First-principles data

[r2SCAN+D4] SiSe2 in C2/c: highest zone-centre line's slope with pressure = 6.36 cm⁻¹ per GPa, highest zone-centre line's Grüneisen parameter = 0.23, highest Raman-active line's slope with pressure = 6.36 cm⁻¹ per GPa, least Grüneisen parameter of a zone-centre line above 50 cm⁻¹ = -0.38, bulk modulus under hydrostatic pressure = 18 GPa, highest vibration at Γ, without the longitudinal shift = 494 cm⁻¹ [experimental value: SiSe2 (bulk chain structure of edge-sharing tetrahedra, Ibam): highest zone-centre phonon 515 cm⁻¹ (Raman)]